Simulation summary

[revTPSS] tetragonal RhPb2 (I4/mcm): density of states within about 0.2 eV of the Fermi level = 0.495 states/eV per atom
[PBEsol] LiTl (Fd-3m): density of states within about 0.2 eV of the Fermi level = 0.295 states/eV per atom, mean Fermi velocity = 6.498 10⁵ m/s, elastic constant C11 = 29.45 GPa, elastic constant C12 = 34.39 GPa, elastic constant C44 = 15.56 GPa
[revPBE] hexagonal Pd2Ge (P63/mmc), at 3 GPa: density of states within about 0.2 eV of the Fermi level = 0.544 states/eV per atom
[PBEsol] ferrite (Fe): density of states within about 0.2 eV of the Fermi level = 0.918 states/eV per atom, mean Fermi velocity = 4.103 10⁵ m/s, spin polarisation near the Fermi level = 47.83 %, largest spin moment on one atom = 2.185 μB; vs observed: ordered moment 2.22 μB (bcc, for Fe, polarised neutron diffraction)
[PBEsol] rhombohedral GeSb2Se2Te2 (R-3m), at 3 GPa: density of states within about 0.2 eV of the Fermi level = 0.441 states/eV per atom
[PBE] tetragonal La2CoO4 (I4/mmm): density of states within about 0.2 eV of the Fermi level = 0.340 states/eV per atom, spin polarisation near the Fermi level = -74.72 %, largest spin moment on one atom = 1.910 μB; vs observed: La2CoO4 (phase not stated): ordered moment 2.9 μB (single crystal, for Co, same in both magnetic phases, not corrected for zero-point reduction, neutron diffraction)
[PBEsol] B2 RuSc (Pm-3m), (001) in-plane biaxial strain of +0.75%: density of states within about 0.2 eV of the Fermi level = 0.936 states/eV per atom, mean Fermi velocity = 5.085 10⁵ m/s, energy relative to the unstrained cell = 1.524 meV/atom, mean in-plane stress, positive in tension = 2.153 GPa
[PBE] TiMoTe4 (P2/m): density of states within about 0.2 eV of the Fermi level = 0.743 states/eV per atom
[RPBE] rock-salt YS (Fm-3m): density of states within about 0.2 eV of the Fermi level = 0.474 states/eV per atom, mean Fermi velocity = 8.406 10⁵ m/s, shear modulus (Hill average) = 41.01 GPa, Young's modulus (Hill average) = 106.4 GPa, elastic constant C11 = 211.7 GPa, elastic constant C12 = 25.46 GPa; vs observed: shear modulus 48.88 GPa (single crystal, isotropic average of ultrasonic single-crystal elastic constants), Young's modulus 125.5 GPa (single crystal, isotropic average of ultrasonic single-crystal elastic constants), C11 250 GPa, C12 20 GPa
[PBEsol] trigonal Pb4SiC3 (P3m1): density of states within about 0.2 eV of the Fermi level = 0.305 states/eV per atom
[SCAN] trigonal Sn2GePb (P3m1), -3% uniaxial deformation along [0001], cell otherwise fixed: density of states within about 0.2 eV of the Fermi level = 0.158 states/eV per atom, mean Fermi velocity = 4.027 10⁵ m/s, uniaxial stress, positive in tension = -2.757 GPa
[LDA] rhombohedral ZnAu5 (R32): density of states within about 0.2 eV of the Fermi level = 0.283 states/eV per atom
[LAK] orthorhombic TaHf (Cmmm), strained +4.5% in shear between [001] and [010]: density of states within about 0.2 eV of the Fermi level = 1.567 states/eV per atom, mean Fermi velocity = 3.972 10⁵ m/s
[rSCAN] WS2, freestanding sheet: density of states within about 0.2 eV of the Fermi level = 0.248 states/eV per atom
[WC] rock-salt TiN (Fm-3m), +1.5% uniaxial strain along [110]: density of states within about 0.2 eV of the Fermi level = 0.409 states/eV per atom, mean Fermi velocity = 7.196 10⁵ m/s
[r²SCAN+D3(BJ)] Cu2ZnPbS4 (I-4) (remark: doubtful): density of states within about 0.2 eV of the Fermi level = 0.212 states/eV per atom
[SCAN] tetragonal RuZrSr2O6 (I4/m): density of states within about 0.2 eV of the Fermi level = 0.738 states/eV per atom, largest spin moment on one atom = 0.000 μB
[PBE] rhombohedral AuCo (R-3m), keeping the AgAu lattice: density of states within about 0.2 eV of the Fermi level = 1.218 states/eV per atom, mean Fermi velocity = 3.174 10⁵ m/s, spin polarisation near the Fermi level = -74.65 %, largest spin moment on one atom = 1.999 μB
[PBE+D3(BJ)] InAlSe3 (Cm), on the lattice of InAlS3: density of states within about 0.2 eV of the Fermi level = 0.155 states/eV per atom
[PBE] cubic Ru2TaLi (Fm-3m): density of states within about 0.2 eV of the Fermi level = 0.842 states/eV per atom, mean Fermi velocity = 3.923 10⁵ m/s, shear modulus (Hill average) = 67.48 GPa, Young's modulus (Hill average) = 181.2 GPa, elastic constant C11 = 287.6 GPa, elastic constant C12 = 143.5 GPa
[r²SCAN+D3(BJ)] SrCu2O3 (Cmmm): density of states within about 0.2 eV of the Fermi level = 0.302 states/eV per atom
[r2SCAN] rutile NbO2: density of states within about 0.2 eV of the Fermi level = 0.455 states/eV per atom, energy relative to the C2/m structure = 3.83 meV/atom
[LDA] CoGe (P63/mmc): density of states within about 0.2 eV of the Fermi level = 0.903 states/eV per atom, energy relative to the C2/m structure = 515.7 meV/atom
[r²SCAN+D3(BJ)] hexagonal ReWS2Se2 (P-6m2), (0001) in-plane biaxial strain of +0.75%: density of states within about 0.2 eV of the Fermi level = 0.500 states/eV per atom, energy relative to the unstrained cell = 1.254 meV/atom, mean in-plane stress, positive in tension = 1.219 GPa
[LDA] V2O5 (I4/mmm), on the lattice of Ta2O5: density of states within about 0.2 eV of the Fermi level = 0.419 states/eV per atom, largest spin moment on one atom = 0.000 μB
[GFN1-xTB (tight binding)] rhombohedral GeCSi6 (R3), (0001) biaxial strain, ε∥ = -3%, ε⊥ = 0: density of states within about 0.2 eV of the Fermi level = 0.238 states/eV per atom, energy relative to the unstrained cell = 20.14 meV/atom, mean in-plane stress, positive in tension = -6.546 GPa
[r2SCAN] In2Al2N3P (Pmm2): density of states within about 0.2 eV of the Fermi level = 0.061 states/eV per atom
[rSCAN] hexagonal MoTiGe2 (P-6m2), (0001) in-plane biaxial strain of +1.6%: density of states within about 0.2 eV of the Fermi level = 0.617 states/eV per atom, mean Fermi velocity = 3.811 10⁵ m/s
[LDA] fcc Pd: density of states within about 0.2 eV of the Fermi level = 2.061 states/eV per atom, mean Fermi velocity = 3.061 10⁵ m/s
[LDA] tetragonal Cd2SeTe (P4/mmm): density of states within about 0.2 eV of the Fermi level = 0.376 states/eV per atom, mean Fermi velocity = 5.021 10⁵ m/s
[rev-vdW-DF2] TaNb4CN4 (Amm2): density of states within about 0.2 eV of the Fermi level = 0.324 states/eV per atom
[AM05] hexagonal Zn5Y (P6/mmm), keeping the YNi5 lattice: density of states within about 0.2 eV of the Fermi level = 0.290 states/eV per atom